Simulation summary

We ran DFT (r2SCAN) on AlB2-type ScB2 in P6/mmm and found that its energy of formation is -0.9 eV per atom. Measurements on it find a formation enthalpy of -1.06 eV/atom (298 K, solute-solvent drop calorimetry).
We ran r2SCAN and HSE06 on Co(IO3)2 in P2_1, no. 4 and found that its largest shear thickness coupling k2 is 27.9 %, its largest clamped film e31f is 0.40 C/m² and its largest harvesting figure is 1.6 GPa.
We ran DFT (r2SCAN) on Mg2MoO4(SeO3) in P21 and found that its largest longitudinal e is 0.34 C/m², its largest longitudinal d is 10.3 pC/N, its largest shear d is 12.9 pC/N, its size of hydrostatic d is 6.8 pC/N, its largest longitudinal g is 159 mV m/N and its largest thickness coupling k2 is 3.2 %.
We ran PBEsol + SOC on HfRuPtZn in F-43m and found that its plasma energy is 2.4 eV, its root mean square Fermi speed is 0.62 ×10⁶ m/s, its states of both spins at Fermi level is 0.09 per eV per atom, its electron phonon coupling lambda is 0.06, its transport electron phonon coupling is 0.06 and its phonon energy below which half of the transport coupling lies is 14 meV.
When K2NiVS4 in Fddd, no. 70 (at 300 kelvin) is calculated with r2SCAN+rVV10, the median free path (heat carriers) is 6.4 nm, the median speed (heat carriers) is 2.0 km/s and the median lifetime (heat carriers) is 2.8 ps.
We ran r2SCAN + SOC on CB electrons in CaC2O2N2 in R3c, no. 161 and found that its Seebeck coefficient at 300 K (doping 1e+18 per cm³) is -740 μV/K, its Seebeck coefficient at 300 K (doping 1e+19 per cm³) is -542 μV/K, its Seebeck coefficient at 300 K (doping 1e+20 per cm³) is -343 μV/K and its Seebeck coefficient at 300 K (doping 1e+21 per cm³) is -141 μV/K.
When α-La2S3 (at 300 kelvin) is calculated with r2SCAN+rVV10, the lattice thermal conductivity within one 100 nm grain (a) is 1.9 W/(m K), the lattice thermal conductivity within one 100 nm grain (b) is 2.9 W/(m K) and the lattice thermal conductivity within one 100 nm grain (c) is 1.6 W/(m K).
When Sr5Ga2N4 in Cmce, no. 64 (at 600 kelvin) is calculated with DFT (r2SCAN), the lattice thermal conductivity (a) is 1.5 W/(m K), the lattice thermal conductivity (b) is 1.5 W/(m K) and the lattice thermal conductivity (c) is 0.97 W/(m K).
When Zr(PO4)F in C2/c, no. 15 (at 600 kelvin) is calculated with DFT (r2SCAN), the lattice thermal conductivity (a) is 3.3 W/(m K), the lattice thermal conductivity (b) is 1.1 W/(m K) and the lattice thermal conductivity (c) is 3.1 W/(m K).
We ran r2SCAN+U on Li-aegirine (LiFeSi2O6) in C2/c, no. 15 (remark: has imaginary modes) and found that its most imaginary phonon frequency is -46 cm-1, its highest phonon frequency is 1165 cm-1 and its highest longitudinal phonon frequency at gamma is 1165 cm-1.
When Hf7TiO16 in P1 is calculated with DFT (r2SCAN) (remark: signs depend on the cell's orientation), the piezoelectric strain coefficient (d31) is 0.4 pC/N, the piezoelectric strain coefficient (d32) is 0.5 pC/N, the piezoelectric strain coefficient (d33) is 2.0 pC/N, the piezoelectric strain coefficient (d34) is 11.1 pC/N, the piezoelectric strain coefficient (d35) is -5.4 pC/N and the piezoelectric strain coefficient (d36) is -1.1 pC/N.
When Cs6Cr2O7 in P2_1/c, no. 14 is calculated with r2SCAN+U and HSE06, the strongest infrared line is 662 cm-1, the strongest infrared line's intensity is 1953 km/mol, the total infrared intensity is 8485 km/mol and the highest polar longitudinal frequency is 795 cm-1.